| Crystal | Space group | Theory | Result | expt. |
|---|---|---|---|---|
| Au1 Si1 Th1 | P-6m2 | PBE | average volume per atom 22.3 Å3/atom | volume 21.81 Å³/atom (diffraction) |
| MnIBr | P2/m | r²SCAN+rVV10 | heat of formation -1.01 eV atom⁻¹ | - |